Simulation summary

When a two-dimensional (2D) nanosheet of Sb2SeTe2 (+1.2% biaxial strain in its plane) is calculated with PET-OMat-S (machine-learned potential), the wavenumber of the lowest-lying optical phonon at the Brillouin zone centre (negative if imaginary) is 46.54 1/cm. When LiPdAl2 (space group Fm-3m) is calculated with WC, the wavenumber of the lowest-lying optical phonon at the Brillouin zone centre (negative if imaginary) is 195.7 1/cm. When gamma''-FeN (+0.5% biaxial strain in the (001) plane) is calculated with PET-OMat-S (machine-learned potential), the wavenumber of the lowest-lying optical phonon at the Brillouin zone centre (negative if imaginary) is 607.2 1/cm. We ran PBE on cubic perovskite KMgF3 (+2.4% biaxial strain in the (001) plane) and found that its wavenumber of the lowest-lying optical phonon at the Brillouin zone centre (negative if imaginary) is 129.0 1/cm, its mean clamped-ion dielectric constant is 2.036, its n_avg (long-wavelength limit, mean over directions) is 1.427 and its double refraction (ne − no) is -0.004. In the lab, unstrained KMgF3 (Pm-3m) shows an electronic permittivity of 1.85 (single crystal, infrared reflectivity at room temperature) and a refractive index of 1.404 (powder, at 589 nm, grain immersion). When Ga2AlN3 (space group Imm2) is calculated with r2SCAN, the wavenumber of the lowest-lying optical phonon at the Brillouin zone centre (negative if imaginary) is 180.3 1/cm, the mean clamped-ion dielectric constant is 5.005 and the n_avg (long-wavelength limit, mean over directions) is 2.237. We ran PBEsol on hexagonal CdTe and found that its wavenumber of the lowest-lying optical phonon at the Brillouin zone centre (negative if imaginary) is 26.86 1/cm. We ran SevenNet-0 (machine-learned potential) on rock-salt TiN (space group Fm-3m) (-3.6% uniaxial strain along [111]) and found that its wavenumber of the lowest-lying optical phonon at the Brillouin zone centre (negative if imaginary) is 476.0 1/cm. We ran PBEsol on cuprite-type Ag2O (-0.5% biaxial strain in the (001) plane) and found that its wavenumber of the lowest-lying optical phonon at the Brillouin zone centre (negative if imaginary) is 43.26 1/cm. When Ba2OTe (space group P3m1) (at 4.5 GPa) is calculated with PBE, the wavenumber of the lowest-lying optical phonon at the Brillouin zone centre (negative if imaginary) is -27.53 1/cm. When MgZnO2 (space group P-6m2) (+1.6% uniaxial strain along [0001], other dimensions held) is calculated with PET-OMAD-S (machine-learned potential), the wavenumber of the lowest-lying optical phonon at the Brillouin zone centre (negative if imaginary) is 176.1 1/cm. When LiFeP (space group P4/nmm) (+3% uniaxial strain along [001]) is calculated with PBEsol, the wavenumber of the lowest-lying optical phonon at the Brillouin zone centre (negative if imaginary) is 246.3 1/cm. When InGaZnO4 (space group R3m) (+2.4% biaxial strain in the (0001) plane, other dimensions held) is calculated with SevenNet-l3i5 (machine-learned potential), the wavenumber of the lowest-lying optical phonon at the Brillouin zone centre (negative if imaginary) is 86.51 1/cm. We ran PET-MAD-S 1.6 (machine-learned potential) on InGaAl2Sb4 (space group P3m1) (-3% biaxial strain in the (0001) plane) and found that its wavenumber of the lowest-lying optical phonon at the Brillouin zone centre (negative if imaginary) is 30.89 1/cm. When a two-dimensional (2D) nanosheet of InGaSe2 is calculated with PET-OMat-S (machine-learned potential), the wavenumber of the lowest-lying optical phonon at the Brillouin zone centre (negative if imaginary) is 40.43 1/cm. We ran PBE+rVV10L on AlB2-type YB2 (space group P6/mmm) and found that its wavenumber of the lowest-lying optical phonon at the Brillouin zone centre (negative if imaginary) is 350.7 1/cm. When NaLiNb2Se6 (space group R3) is calculated with MACE-MPA-0+D3(BJ) (machine-learned potential), the wavenumber of the lowest-lying optical phonon at the Brillouin zone centre (negative if imaginary) is 30.77 1/cm. We ran PET-OMat-S (machine-learned potential) on Si (space group C2/m) (-0.8% biaxial strain in the (001) plane) and found that its wavenumber of the lowest-lying optical phonon at the Brillouin zone centre (negative if imaginary) is 103.6 1/cm. We ran PBEsol on LuIn3 (space group Pm-3m) (on the lattice of LaIn3) and found that its wavenumber of the lowest-lying optical phonon at the Brillouin zone centre (negative if imaginary) is 68.35 1/cm. When CuAu-ordered InGaSb2 (-1.6% uniaxial strain along [100]) is calculated with PET-OMat-S (machine-learned potential), the wavenumber of the lowest-lying optical phonon at the Brillouin zone centre (negative if imaginary) is 38.99 1/cm. When VSi5C6 (space group P-4m2) is calculated with GFN1-xTB (tight binding), the wavenumber of the lowest-lying optical phonon at the Brillouin zone centre (negative if imaginary) is 121.5 1/cm. We ran Tersoff (force field) on Ge3Si (space group C2/m) (-3% biaxial strain in the (001) plane, other dimensions held) and found that its wavenumber of the lowest-lying optical phonon at the Brillouin zone centre (negative if imaginary) is 112.5 1/cm. We ran PBEsol on K5Sr2Bi3 (space group I4/mmm) and found that its wavenumber of the lowest-lying optical phonon at the Brillouin zone centre (negative if imaginary) is 27.86 1/cm. We ran PBE on SnSiO4 (space group Cmmm) (-4.5% biaxial strain in the (100) plane) and found that its wavenumber of the lowest-lying optical phonon at the Brillouin zone centre (negative if imaginary) is 149.9 1/cm. When 4H-GeC (space group P6_3mc) is calculated with LDA, the wavenumber of the lowest-lying optical phonon at the Brillouin zone centre (negative if imaginary) is 124.4 1/cm. We ran PET-MAD-S 1.6 (machine-learned potential) on SrBF4I (space group F-43m) and found that its wavenumber of the lowest-lying optical phonon at the Brillouin zone centre (negative if imaginary) is 11.71 1/cm. We ran MACE-MPA-0 (machine-learned potential) on ScTi3C4 (space group Cmmm) and found that its wavenumber of the lowest-lying optical phonon at the Brillouin zone centre (negative if imaginary) is 206.9 1/cm. We ran PBE on beta-K2CO3 and found that its wavenumber of the lowest-lying optical phonon at the Brillouin zone centre (negative if imaginary) is 61.61 1/cm, its mean clamped-ion dielectric constant is 2.314 and its n_avg (long-wavelength limit, mean over directions) is 1.521. Experiment gives K2CO3 (monoclinic) a refractive index of 1.531 (at 589 nm, single index listed). We ran rigid-ion Morse (force field) on BaSrTi2O6 (space group Cm) (-2% biaxial strain in the (001) plane) (remark: doubtful) and found that its wavenumber of the lowest-lying optical phonon at the Brillouin zone centre (negative if imaginary) is 121.2 1/cm. We ran PBE on WO3 (space group R-3c) (on the lattice of TeO3) and found that its wavenumber of the lowest-lying optical phonon at the Brillouin zone centre (negative if imaginary) is -208.4 1/cm, its mean clamped-ion dielectric constant is 9.136 and its n_avg (long-wavelength limit, mean over directions) is 3.023. Experiment gives unstrained WO3 (P21/c) an electronic permittivity of 5 (300 K) and a refractive index of 2.5 (single crystal, 298 K, mean of principal indices, modified Chaulnes method). We ran PET-OMat-S (machine-learned potential) on YSc2GaN4 (space group P1) and found that its wavenumber of the lowest-lying optical phonon at the Brillouin zone centre (negative if imaginary) is 115.2 1/cm. When In5Ga2NAs6 (space group R3m) is calculated with PET-OMAD-S (machine-learned potential), the wavenumber of the lowest-lying optical phonon at the Brillouin zone centre (negative if imaginary) is 24.73 1/cm. We ran PET-OMat-S (machine-learned potential) on a two-dimensional (2D) nanosheet of Pb2SSe (-1% uniaxial strain in its plane, at right angles to a shortest lattice vector) and found that its wavenumber of the lowest-lying optical phonon at the Brillouin zone centre (negative if imaginary) is 24.19 1/cm.